cadmium chromium sulfide thiospinel | r²SCAN+rVV10, with HSE06's ε∞ | εs 10.2; vs expt.: static permittivity = 9.79 (spinel, 300 K)
MgO in Fm-3m | revPBE+D3 | εs 9.7; vs expt.: static permittivity = 9.6 (298 K)
grossular (Al2Ca3Si3O12) | BLYP | εs 10.1; vs expt.: static permittivity = 7.6 (grossularite garnet)
bismuth zinc oxyborate in #32 | RPBE | εs 26.6; vs expt.: static permittivity = 36.8 (orthorhombic, single crystal, 298 K, component eps11, constant stress)
perovskite yttrium orthoferrite | revPBE | εs 55.7
barium nickel fluoride in #36 | LDA | εs 11.4
alpha-potassium nitrate | revPBE+D3 | εs 4.6; vs expt.: static permittivity = 5 (niter)
rocksalt lithium iodide | HSE06 | εs 22.4; vs expt.: static permittivity = 16.85
tetragonal KN3 in I4/mcm | r2SCAN | εs 5.2; vs expt.: static permittivity = 6.9
potassium dimolybdate in #2 | r²SCAN+rVV10 | εs 10.6; vs expt.: static permittivity = 7.5 (triclinic, ceramic, microwave frequency, sintered at 460 °C)
zabuyelite (Li2CO3) in C2/c | revPBE+D3 | εs 5.7; vs expt.: static permittivity = 4.9 (monoclinic, at 166 kHz)
xenotime terbium phosphate | HSE06 | εs 8.5; vs expt.: static permittivity = 8.5 (ceramic, microwave frequency)
fluorite cadmium fluoride | r²SCAN+rVV10 | εs 7.5; vs expt.: static permittivity = 8.33 (fluorite, 298 K)
hexagonal perovskite Ta4Ba5O15 | revPBE | εs 78.7; vs expt.: static permittivity = 30.2 (powder, microwave dielectric resonator)
γ-copper iodide in #216 | RPBE | εs 8.5; vs expt.: static permittivity = 6.5 (experimental value quoted from Hanson et al.)
orthorhombic antimony triselenide | r²SCAN+D4 | εs 69.5; vs expt.: static permittivity = 110 (298 K, approximate, 10-16.5 GHz)
tetragonal scheelite BVO | HSEsol | εs 81.1; vs expt.: BiVO4 (C2/c): static permittivity = 68 (ceramic, microwave frequency)
sodium tungstate in #227 | BLYP | εs 6.6; vs expt.: static permittivity = 5.7 (ceramic, microwave frequency, cold sintered, optimized sintering and heat treatment)
2H-MoSe2 in P63/mmc | r²SCAN+D4 | εs 13.2; vs expt.: static permittivity = 20 (in the basal plane)
rocksalt barium selenide | r²SCAN+D3 | εs 12.0; vs expt.: static permittivity = 10.7
zincospiroffite (Zn2Te3O8) | PBE+D3 | εs 18.7; vs expt.: static permittivity = 16.2 (polycrystal, microwave measurement)
paraelectric antimony sulfoiodide | revPBE+D3 | εs 49.0; vs expt.: SbSI (phase not stated): static permittivity = 2000 (273 K, at 100 kHz)
Ga2BaSi2O8 in #15 | r2SCAN | εs 7.9; vs expt.: Ga2BaSi2O8 (phase not stated): static permittivity = 7.6 (ceramic, microwave frequency)
cubic strontium fluoride in #225 | r²SCAN0 | εs 6.3; vs expt.: static permittivity = 6.5 (fluorite, 298 K)